Formula	Space group	System	measured	Functional	Atomic volume [A^3/atom]
lanthanum hafnium zirconium oxide La$_{4}$HfZr$_{2}$O$_{12}$	R$\bar{3}$, #148	+1% axial strain in the [11$\bar{2}$0] direction	-	PET-OMat-S (machine-learned potential)	14
indium gallium oxide InGaO$_{3}$	R3c, #161	-	InGaO3 (P63/mmc): volume 11.42 Å³/atom (diffraction)	PBEsol	11